Computed values

MgWO4 (space group #88); LC-ωPBE; theoretical Eg^dir 9.966 eV; vs observed: MgWO4 (P2/c): band gap 4.95 eV (77 K, excitation threshold of thermally stimulated luminescence)
SnTeS4 (space group #10), +1.5% shear, axes [100] and [010]; evGW@r2SCAN; theoretical Eg^dir 1.897 eV
KTlI2 (space group #166), under 8 GPa pressure; DD-RSH-CAM; theoretical Eg^dir 4.122 eV
C17H13F3O5S (space group P-1), at 2 GPa; r2SCAN+D3(BJ); theoretical Eg^dir 1.774 eV